Calculated properties

According to LDA, MgHfIrAl in F-43m has a mean atomic volume of 16 Å³ per atom. At the PBEsol level, MoIr5 in Cmmm (at 4 GPa) shows a mean atomic volume of 14 Å³ per atom. According to r2SCAN, AlIn₅As₆ in No. 162 has a mean atomic volume of 22 Å³ per atom. At the HSE12s level, Al4CN2O in I-42m shows a mean atomic volume of 11 Å³ per atom. At the r2SCAN level, CaCdSi₂N₄ in No. 82 shows a mean atomic volume of 12 Å³ per atom. At the AM05 level, LuScV2O8 in I-4m2 shows a mean atomic volume of 12 Å³ per atom. At the r2SCAN level, Mo2GeSi3 in P4/nmm shows a mean atomic volume of 14 Å³ per atom. According to PBEsol, Ba₂MgCdGa₆ in No. 21 has a mean atomic volume of 23 Å³ per atom. According to SCAN, Hf₂TeSe in No. 7 has a mean atomic volume of 21 Å³ per atom. Experimentally, unstrained Sr2TiO4 (I4/mmm) has a volume of 13.58 Å³/atom (diffraction). At the SCAN+rVV10 level, Ruddlesden-Popper strontium orthotitanate (biaxially strained by +1.5% in the (110) plane) shows a mean atomic volume of 14 Å³ per atom. Measurements on NaGaO2 (Pna21) find a volume of 13.12 Å³/atom (diffraction). At the PET-OMat-S (machine-learned potential) level, NaGaO₂ (sodium gallate) in No. 166 shows a mean atomic volume of 11 Å³ per atom. Experiment gives unstrained Ag (P63/mmc) a volume of 18.04 Å³/atom (diffraction). At the GFN1-xTB (tight binding) level, 4H-Ag in P63/mmc (+2% biaxial strain in the (0001) plane) shows a mean atomic volume of 19 Å³ per atom. According to PBEsol, CaIr2BP in I4mm has a mean atomic volume of 14 Å³ per atom. In the lab, TiHg (P4/mmm) shows a volume of 18.29 Å³/atom (diffraction). According to AM05, TiHg in No. 129 has a mean atomic volume of 18 Å³ per atom. According to HSE06, Pt₃Al in No. 221 (biaxially strained by +0.8% in the (110) plane) has a mean atomic volume of 15 Å³ per atom. Experiment gives Sb2Te3 (R-3m) a volume of 31.24 Å³/atom (diffraction). At the BEEF-vdW level, rhombohedral antimony telluride shows a mean atomic volume of 35 Å³ per atom. Experimentally, Na2ZrF6 (P21/c) has a volume of 13.34 Å³/atom (diffraction). At the r2SCAN level, Na2ZrF6 in P-31m shows a mean atomic volume of 14 Å³ per atom. At the HISS level, In₄AlAs₅ in No. 160 shows a mean atomic volume of 27 Å³ per atom. According to r²SCAN+SOC, Ca₂RhCuGa in No. 44 has a mean atomic volume of 21 Å³ per atom. At the HISS level, CrNiIrPt in Pmmm (remark: doubtful) shows a mean atomic volume of 14 Å³ per atom. According to r2SCAN, ZnCdS2 in P-4m2 has a mean atomic volume of 22 Å³ per atom. Experiment gives HgTe (F-43m) at ambient pressure a volume of 33.85 Å³/atom (diffraction). At the SCAN level, HgTe (mercury telluride) in No. 216 (external pressure of 1 GPa) shows a mean atomic volume of 33 Å³ per atom. According to HSE12s, TaNiSi in No. 216 (external pressure of 10 GPa) has a mean atomic volume of 14 Å³ per atom. According to MACE-MPA-0 (machine-learned potential), YNiZn₄ in No. 187 has a mean atomic volume of 16 Å³ per atom.